Simulation summary

rhombohedral BiI3 in R-3 | HSE06+D3(BJ) | calculated bandgap: 3.03 eV; vs experiment: optical gap = 2.06 eV (the lowest bright exciton, at 50 K, by optical reflectance, on a single crystal)